First-principles data

Calculations on monoclinic C6Cl2N2S4 [P21/c, monoclinic] ((001) in-plane biaxial strain of -1.2%) with PET-OMat-S+D3(BJ) (machine-learned potential) yield a cell volume per atom of 16 A^3/atom. In the lab, unstrained C6Cl2N2S4 (P21/c) shows a volume of 16.90 Å³/atom (293 K, diffraction). With MACE-MPA-0 (machine-learned potential), we obtain for orthorhombic Si5Sn [Cmmm, orthorhombic] (remark: doubtful: it relaxed to a cell whose proportions differ from the given one's by over 8%) a wavenumber of the lowest-lying optical phonon at the Brillouin zone centre (negative if imaginary) of -94.41 cm⁻¹. With LDA, we obtain for chalcopyrite AgAlS2 [I-42d] (at 3 GPa) a computed direct band gap of 1.923 eV. As measured, AgAlS2 (chalcopyrite, I-42d) at ambient pressure has a band gap of 3.13 eV. Calculations on Hf11Ru [Immm] (-3.6% biaxial strain in the (010) plane) with r2SCAN yield a cell volume per atom of 21 A^3/atom. With r2SCAN, we obtain for Sc2Rh4TlAl [P4/mmm] a cell volume per atom of 16 A^3/atom. Calculations on monoclinic Cr2W5 [C2/m, monoclinic] ((010) in-plane biaxial strain of -1.2%) with r2SCAN yield a density of electronic states g(E) within roughly 0.2 eV on either side of the Fermi level of 0.473 states/eV per atom, a ΔE vs. the undeformed cell of 8.087 meV atom⁻¹ and an average in-plane stress (σxx + σyy)/2 (tensile > 0) of -7.300 GPa. Calculations on NaPrRuH6 [F-43m] with PBEsol yield a cell volume per atom of 10 A^3/atom. Calculations on β-O7V2Zn2 [C2/m, monoclinic] ([010]–[100] shear strain: +3.6%) with optB88-vdW yield a hole effective mass mh* harmonically averaged over directions of 1.948 m_e.